Simulation summary

## Mg2InB6 (Cmmm)
PET-OMAD-S (machine-learned potential) results
V/N: 10.1 Å³/atom

## Ta2TiC3 (P-3m1)
PET-MAD-S 1.6 (machine-learned potential) results
V/N: 10.8 Å³/atom

## GaAlN2 (Cm)
MACE-MPA-0+D3(BJ) (machine-learned potential) results
V/N: 10.9 Å³/atom

## wurtzite MgTe
PET-OMAD-S (machine-learned potential) results
V/N: 33.3 Å³/atom
measured: volume 33.00 Å³/atom (diffraction)

## Ti2FeCo (P4/mmm)
PET-OMat-S (machine-learned potential) results
V/N: 13.0 Å³/atom

## CaHgF2I2 (R-3m)
PET-MAD-S 1.6 (machine-learned potential) results
V/N: 25.5 Å³/atom

## Cd3HgS4 (Pm)
PET-MAD-S 1.6+D3(BJ) (machine-learned potential) results
V/N: 25.2 Å³/atom

## Ti4S4TeSe3 (P3m1)
PBE+D3(BJ) results
V/N: 20.0 Å³/atom

## CaPbTi2O5S (Amm2)
PBE+U results
V/N: 15.3 Å³/atom

## Hf4ZrC5 (C2/m)
PET-MAD-S 1.6 (machine-learned potential) results
V/N: 12.6 Å³/atom

## SrCaMoWO8 (I-4)
SevenNet-l3i5 (machine-learned potential) results
V/N: 14.5 Å³/atom

## HfTiO4 (P21212)
GGA-PBEsol results
V/N: 11.2 Å³/atom

## zinc blende AlAs (F-43m)
r²SCAN results
V/N: 22.9 Å³/atom
measured: volume 22.67 Å³/atom (diffraction)

## ScInGe2O7 (C2)
MACE-MPA-0 (machine-learned potential) results
V/N: 13.2 Å³/atom

## Cd4S3Te (Pmm2)
GGA-PBE results
V/N: 28.4 Å³/atom

## CuAu-ordered InGaP2 (P-4m2)
GGA-PBEsol results
V/N: 22.6 Å³/atom